Computed values

At the PW91 level, Pd$_{2}$GeSi in Pmn2$_{1}$, No. 31 (biaxially strained by -3% in the (010) plane) shows a DOS near E$_{F}$ (about ±0.2 eV) of 0.230 states/eV per atom. At the r2SCAN level, Li$_{8}$GeO$_{6}$ in P6$_{3}$cm, No. 185 shows a C33 of 148.2 GPa, a C44 of 63.60 GPa, a Hill-averaged Poisson ratio of 0.217, a longitudinal acoustic velocity (polycrystalline average) of 7.647 km s⁻¹, an isotropic aggregate V$_{S}$ of 4.597 km s⁻¹ and an elastic Debye temperature θ$_{D}$ of 721.7 K. At the r2SCAN+rVV10 level, chromium diselenide in P6$_{3}$/mmc, No. 194 (remark: without LO-TO splitting) shows a highest optical phonon frequency at Γ of 407 1/cm. At the PET-OMat-S (machine-learned potential) level, CuAuTe in Cmcm, No. 63 shows a ΔH$_{f}$ of 0.06 eV per atom. At the PBE level, cubic perovskite lead metastannate in Pm-3m, No. 221 (constrained to the CaSnO$_{3}$ lattice) shows an electron effective mass of 0.25 m₀. According to PBE, Ba$_{2}$SnTiO$_{6}$ in Pmm2, No. 25 (constrained to the Pb$_{2}$SnTiO$_{6}$ lattice) has a mean nearest-neighbor separation of 2.085 Å and an avg. NN distance at the Ba site (8 neighbors) of 2.781 Å. According to HSE06@PBE, gamma-GaSe in R3m (+2.4% biaxial strain in the (0001) plane, other dimensions held) has a calculated minimum direct band gap of 1.186 eV. As measured, unstrained GaSe (R3m) has a band gap of 2.0 eV. At the rev-vdW-DF2 level, Ta3SiGe4 in P-43m shows a DOS near E$_{F}$ (about ±0.2 eV) of 0.688 states/eV per atom.